Fe₂CoPd (space group #160) | RPBE | calculated band gap 0.00 eV
ordered Ge₀.₅Sn₀.₅O₂ (space group #115) | B3LYP | calculated band gap 2.68 eV
Sc₅In₂N₇ (space group #12) | PBEsol | calculated band gap 0.82 eV
AsAl₂BN₄ (space group #8), under an applied pressure of 6 GPa | PBE0@PBE | calculated band gap 2.45 eV
TiVCSn (space group #25), under an applied pressure of 10 GPa | PBEsol | calculated band gap 0.00 eV
WPtGe (space group #189) | LDA | calculated band gap 0.00 eV
Ir₄Cd (space group #166), +1.5% biaxial strain parallel to (0001), zero out-of-plane strain | r²SCAN | calculated band gap 0.00 eV
ordered SrZr₀.₂₅Ti₀.₇₅O₃ (space group #47), under an applied pressure of 6 GPa | HSE06 | calculated band gap 3.62 eV
BaCa₂PAs (space group #99), +1.6% (100) biaxial strain | GW (G0W0 from PBE) | calculated band gap 2.28 eV
PbV₂O₆ (space group #62), [001]–[010] shear strain: +1.2% | HSE06 | calculated band gap 3.17 eV; vs measured: unstrained PbV2O6 (Pnma): band gap = 2.6 eV
NaZnP (space group P63mc), on the lattice of NaSnP | HSEsol | calculated band gap 0.00 eV
SnWO5 (space group Pm) | PBEsol | calculated band gap 0.35 eV
Sc₄Ir₇Co (space group #12), +2.4% uniaxial deformation along [001] | PBE | calculated band gap 0.00 eV
zinc blende GaP | GW (G0W0 from PBE) | calculated band gap 2.25 eV; vs measured: band gap = 2.26 eV (zinc blende, indirect)
ordered NiGe₀.₁₂₅Si₀.₈₇₅ (space group #6), +3.6% uniaxial deformation along [001] | r²SCAN | calculated band gap 0.00 eV
Ag₂PbPAs (space group #99) | WC | calculated band gap 0.00 eV